First-principles data

Formula, Symmetry, System, experiment, Method, Remark, Result
Cd2SSe, P3m1, -, -, PET-MAD-S 1.6 (machine-learned potential), -, cell volume per atom 27.0 Å3/atom
Al1 In2 N4 Sc1, Cm, lattice parameters set to In2GaAlN4 values, -, PBE, -, lowest q = 0 optical phonon frequency ν_opt (minus sign if imaginary) 89.55 cm^-1; one-third of the trace of the high-frequency dielectric tensor 6.398; polarization-averaged long-wavelength refractive index 2.529
Hf1 O6 Ta2, P-3m1, -, -, PBEsol, -, DOS within ~0.2 eV of EF 0.285 states/eV per atom
Al1 Co2 Cr1, Fm-3m, "+1.5% biaxial strain parallel to (111), zero out-of-plane strain", -, LDA, -, DOS within ~0.2 eV of EF 1.079 states/eV per atom; ⟨vF⟩ 1.187 10⁵ m/s; spin polarisation of the electronic states near the Fermi level 96.75 %; largest on-site spin moment 1.400 μB
Li1 Na1 Nb1 O6 Ta1, R3, -, -, PBEsol, -, cell volume per atom 11.3 Å3/atom
ScInO3, P63/mmc, -, -, HSE06, -, computed Eg^dir 3.943 eV
Pb2 Se3 Sn1, Pmmm, P = 3 GPa, "Pb2 Se3 Sn1 (alloy, Fm-3m): band gap = 0.1 eV (film, doped, 2 K, infrared Landau-level magneto-spectroscopy)", RPBE, -, computed band-gap energy 0.00 eV
Al1 Sb1 Se2 Te1, R3m, lattice parameters set to SbScSe2Te values, -, HSE06, -, computed Eg^dir 0.718 eV
Hf1 Pt1, Pm-3m, lattice parameters set to HfRu values, -, PBE, -, c44 69.27 GPa; νH 0.428
C5 Cr1 Hf2 Ti2, R-3m, biaxially strained by -1% in the (0001) plane, -, PBEsol, -, a-axis lattice constant 3.070 Å; c-axis lattice parameter 37.85 Å; density 9.109 g/cm^3; avg. NN distance rNN 2.151 Å; shortest C–neighbor distance in the first coordination shell 2.076 Å; longest C–neighbour distance in the first coordination sphere 2.248 Å
Co1 N2 Sn1, P3m1, -, -, PET-OMat-S (machine-learned potential), without LO-TO splitting, highest phonon wavenumber at q = 0 (without LO–TO splitting) 493 cm^-1
Al2 As2 Sc1 Ta1, F222, -, -, AM05, -, DOS within ~0.2 eV of EF 0.442 states/eV per atom